First-principles data

Formula	Space group	Case	experiment	Method	Remark	Result
L10 ZnPt	-	-	volume 14.40 Å³/atom (diffraction)	GGA-PBE	-	volume per atom 14.6 Å^3/atom
trigonal SnSi5C6	P3m1, no. 156	-	-	PET-MAD-S 1.6 (machine-learned potential)	-	ΔEf -0.06 eV per atom
monoclinic KH2PO3S	Cm, no. 8	+0.5% biaxial strain in the (010) plane	-	optB88-vdW	-	conduction-band effective mass 0.46 m_e
orthorhombic In3PAs2	Imm2, no. 44	-	-	SevenNet-l3i5 (machine-learned potential)	-	elastic Debye temperature θD 239.7 K
tetragonal zirconium oxysulfide	P4/nmm, no. 129	-1.5% biaxial strain in the (001) plane	-	r²SCAN	-	conduction-band effective mass 0.42 m_e
monoclinic Sn2Ge5Si	Pm, no. 6	+4.5% uniaxial strain along [100], other dimensions held	-	GGA-PBEsol	-	calculated energy band gap 0.00 eV
Al4HfZrC5	R3m	-	-	GGA-PBE	-	lattice parameter along the a axis 3.342 Å; lattice parameter c 41.07 Å; density 5.489 g/cc; avg. NN distance rNN 2.092 Å; shortest bond length from C to its first coordination sphere 1.949 Å; d_max from C to its first coordination shell 2.383 Å
tetragonal NiCoFe	I4mm, no. 107	+2% biaxial strain in the (100) plane, other dimensions held	-	GGA-PBEsol	-	density of states N(E) averaged over approximately EF ± 0.2 eV 1.133 states/eV per atom; mean magnitude of the group velocity on the Fermi surface 2.575 10⁵ m/s; spin polarisation near the Fermi level -70.17 %; max. atomic spin moment ms 2.645 μ_B
MoWAl	I4mm	on the lattice of MoCrAl	-	LAK	-	density of states N(E) averaged over approximately EF ± 0.2 eV 0.787 states/eV per atom; mean magnitude of the group velocity on the Fermi surface 3.491 10⁵ m/s
AcN	P63mc	-	-	GGA-PBEsol	-	volume per atom 24.2 Å^3/atom
orthorhombic MoZrTi2Si4	Pmm2, no. 25	-	-	PET-OMat-S (machine-learned potential)	without LO-TO splitting	highest optical phonon frequency at Γ 388 cm^-1
stannite Cu2CdSnSe4	I-42m	+3% uniaxial strain along [110], other dimensions held	-	PET-MAD-S 1.6+D3(BJ) (machine-learned potential)	-	ΔE vs. the undeformed cell 6.324 meV per atom; σ_uniaxial (tensile > 0) 2.720 GPa